Crystal  Space group  Theory  Bulk modulus [GPa]  experimental value
CdZn5STe5  P3m1  r2SCAN  50  -
TaWMo₂  P2/m, #10  EAM (force field)  261  -
ordered In₀.₇₅Al₀.₂₅P₀.₅Sb₀.₅  R3m, #160  SevenNet-l3i5+D3(BJ) (machine-learned potential)  52  -
LaYAl₂O₆  Imm2, #44  MACE-MPA-0+D3(BJ) (machine-learned potential)  193  -
TaTi₂N₃  R32, #155  PET-OMat-S (machine-learned potential)  278  -
ThFe4Al8  I4/mmm  MACE-MPA-0 (machine-learned potential)  117  -
HgTaO3  Pm-3m  PBE  199  -
Cd₅BeS₃Se₃  P3m1, #156  r2SCAN  58  -
HfSiO4  Cmmm  SevenNet-l3i5 (machine-learned potential)  242  -
B2 ScCd  Pm-3m  RPBE  64  -
LaLuAl₂O₆  P3̄m1, #164  PBEsol  172  -
zinc-blende GaSb  F-43m  PET-MAD-S 1.6+D3(BJ) (machine-learned potential)  51  bulk modulus 57 GPa
Au₂Ag₃Cu₃  P4mm, #99  EAM (force field)  126  -
delta-niobium nitride  -  PBEsol  337  bulk modulus 292 GPa (single crystal, from measured single-crystal elastic constants)
cubic germanium selenide  -  r2SCAN  63  GeSe (Pnma): bulk modulus 37.9 GPa
SnSi₅  P3m1, #156  PET-OMAD-S (machine-learned potential)  76  -